First-principles data

With PBEsol, we obtain for VWN2 (Imm2) an atomic volume of 9.2 Å^3/atom. With PET-MAD-S 1.6 (machine-learned potential), we obtain for ordered Cd0.5Hg0.5S (R3m) an atomic volume of 25.8 Å^3/atom. With PBE+rVV10L+U, we obtain for ordered Mo0.5W0.5O3 (P-1) an atomic volume of 13.4 Å^3/atom. Calculations on SnGe2O6 (C2) with PBEsol yield an atomic volume of 14.7 Å^3/atom. With WC, we obtain for rock-salt HfN (Fm-3m) an atomic volume of 11.5 Å^3/atom. When it is measured, the volume is 11.53 Å³/atom (diffraction). With PBEsol, we obtain for BaNbMnAs2 (barium niobium manganese arsenide) (I-4m2) an atomic volume of 21.8 Å^3/atom. With PBEsol, we obtain for Ta2O5 (tantalum pentoxide) (Pmmn) an atomic volume of 13.8 Å^3/atom. When Ta2O5 (Pmmm) is measured, the volume is 12.73 Å³/atom (diffraction). Calculations on Ta4C3N (Fmm2) with PBEsol yield an atomic volume of 11.1 Å^3/atom. With LDA, we obtain for HfSnO4 (hafnium tin oxide) (P21/m) an atomic volume of 11.1 Å^3/atom. With r2SCAN, we obtain for chalcopyrite zinc silicon phosphide (I-42d) an atomic volume of 18.9 Å^3/atom. With PET-OMAD-S (machine-learned potential), we obtain for Al5InN6 (aluminum indium nitride) (P31m) an atomic volume of 11.2 Å^3/atom. Calculations on CdZnHg3SeTe4 (Cm) with PBE yield an atomic volume of 33.9 Å^3/atom.